SCAN predicts that hexagonal ZrAl2 in P6/mmm, no. 191 (-3% uniaxial strain along [1-100]) has a density of states within about 0.2 eV of the Fermi level of 0.353 states/eV per atom, a mean Fermi velocity of 6.787 10⁵ m/s and a uniaxial stress, positive in tension of -6.142 GPa.
SCAN gives ZrMoN in P4/nmm (-1% uniaxial strain along [110]) a density of states within about 0.2 eV of the Fermi level of 0.391 states/eV per atom.
r²SCAN+D4 gives tetragonal CuAg in P4/nmm, no. 129 a density of states within about 0.2 eV of the Fermi level of 0.269 states/eV per atom.
PBEsol predicts that hexagonal ScNiAl in P-62m, no. 189 has a density of states within about 0.2 eV of the Fermi level of 0.804 states/eV per atom.
vdW-DF3-opt1 gives tetragonal ScLa2Ga3 in P4/mmm, no. 123 a density of states within about 0.2 eV of the Fermi level of 0.601 states/eV per atom.
HSE06 predicts that rock-salt ZrN in Fm-3m (+3% uniaxial strain along [111]) has a density of states within about 0.2 eV of the Fermi level of 0.285 states/eV per atom and a mean Fermi velocity of 11.40 10⁵ m/s.
r²SCAN+rVV10 predicts that monoclinic RuGe2 in C2/m, no. 12 has a density of states within about 0.2 eV of the Fermi level of 0.176 states/eV per atom.
PBEsol gives orthorhombic RuRhPtAl3 in Amm2, no. 38 (-3% biaxial strain in the (001) plane) a density of states within about 0.2 eV of the Fermi level of 0.203 states/eV per atom, an energy relative to the unstrained cell of 31.83 meV/atom and a mean in-plane stress, positive in tension of -13.45 GPa.
TPSS gives orthorhombic RhGeO4 in Cmmm, no. 65 (-1% uniaxial strain along [010]) a density of states within about 0.2 eV of the Fermi level of 0.466 states/eV per atom.
rMS-RPBEl predicts that Pd8TeS in P-4 (-2.4% biaxial strain in the (001) plane, other dimensions held) has a density of states within about 0.2 eV of the Fermi level of 0.439 states/eV per atom.
LDA gives CsAgAsCl6 in C2 (remark: doubtful: the average over energy may be far from the value at the Fermi level itself, and can even change the other way) a density of states within about 0.2 eV of the Fermi level of 0.574 states/eV per atom.
PBEsol predicts that orthorhombic Y2IrSi in Amm2, no. 38 (+1% uniaxial strain along [001]) has a density of states within about 0.2 eV of the Fermi level of 0.686 states/eV per atom, a mean Fermi velocity of 3.050 10⁵ m/s, an energy relative to the unstrained cell of 0.461 meV/atom and a uniaxial stress, positive in tension of 0.763 GPa.
SCAN gives cubic Y2CuAu in Fm-3m, no. 225 (on the lattice of Y2CuGa) a density of states within about 0.2 eV of the Fermi level of 0.533 states/eV per atom and a mean Fermi velocity of 5.073 10⁵ m/s.
PBEsol predicts that orthorhombic PdIn3 in Cmcm, no. 63 has a density of states within about 0.2 eV of the Fermi level of 0.351 states/eV per atom.
r²SCAN+rVV10 gives orthorhombic Ba2Ir2AgRhB4 in C222, no. 21 a density of states within about 0.2 eV of the Fermi level of 0.368 states/eV per atom.
PBEsol predicts that tetragonal PdAuIn2 in P4/mmm, no. 123 has a density of states within about 0.2 eV of the Fermi level of 0.282 states/eV per atom, a mean Fermi velocity of 9.934 10⁵ m/s, a shear modulus (Hill average) of 15.32 GPa, a Young's modulus (Hill average) of 44.00 GPa, an elastic constant C11 of 126.0 GPa and an elastic constant C12 of 106.0 GPa.
HSE06 predicts that hexagonal CaAuAl in P-62m, no. 189 has a density of states within about 0.2 eV of the Fermi level of 0.457 states/eV per atom.
PBEsol predicts that trigonal Cu3Ir4Pb2 in P-3m1, no. 164 has a density of states within about 0.2 eV of the Fermi level of 0.557 states/eV per atom, an elastic constant C11 of 301.4 GPa, an elastic constant C12 of 167.0 GPa, an elastic constant C13 of 161.6 GPa, an elastic constant C33 of 174.7 GPa and an elastic constant C44 of 24.09 GPa.
r2SCAN predicts that rhombohedral Zr2ZnGa3 in R-3m, no. 166 has a density of states within about 0.2 eV of the Fermi level of 0.479 states/eV per atom, a Drude plasma energy (mean over directions) of 2.555 eV, a Drude plasma energy (in the basal plane) of 2.631 eV, a Drude plasma energy (along c) of 2.396 eV, a resistivity times mean free path, ρλ (mean over directions) of 24.84 10⁻¹⁶ Ω m² and a resistivity times mean free path, ρλ (in the basal plane) of 23.83 10⁻¹⁶ Ω m².
BEEF-vdW predicts that Hf3ZrC2N2 in P4mm has a density of states within about 0.2 eV of the Fermi level of 0.201 states/eV per atom.
r2SCAN gives tetragonal Y4MoAl3 in I4/mmm, no. 139 (on the lattice of Sc4MoAl3) a density of states within about 0.2 eV of the Fermi level of 0.573 states/eV per atom.
revTPSS gives rutile-type RuO2 (+5.4% shear strain between [110] and [001]) a density of states within about 0.2 eV of the Fermi level of 0.550 states/eV per atom.
r2SCAN gives cubic Ta3Te in Pm-3n, no. 223 a density of states within about 0.2 eV of the Fermi level of 0.490 states/eV per atom, a shear modulus (Hill average) of 91.63 GPa, a Young's modulus (Hill average) of 237.0 GPa, an elastic constant C11 of 341.5 GPa, an elastic constant C12 of 116.1 GPa and an elastic constant C44 of 79.78 GPa.
Experimentally, unstrained ErH2 (Fm-3m) has an ordered moment of 2.75 μB (powder, for Er, 166Er Mössbauer hyperfine field). r2SCAN gives β-ErH2 in Fm-3m, no. 225 (+2% biaxial strain in the (110) plane) a density of states within about 0.2 eV of the Fermi level of 0.819 states/eV per atom, a mean Fermi velocity of 1.712 10⁵ m/s, a spin polarisation near the Fermi level of -72.98 %, a largest spin moment on one atom of 2.775 μB, an energy relative to the unstrained cell of -193.6 meV/atom and a mean in-plane stress, positive in tension of 4.099 GPa.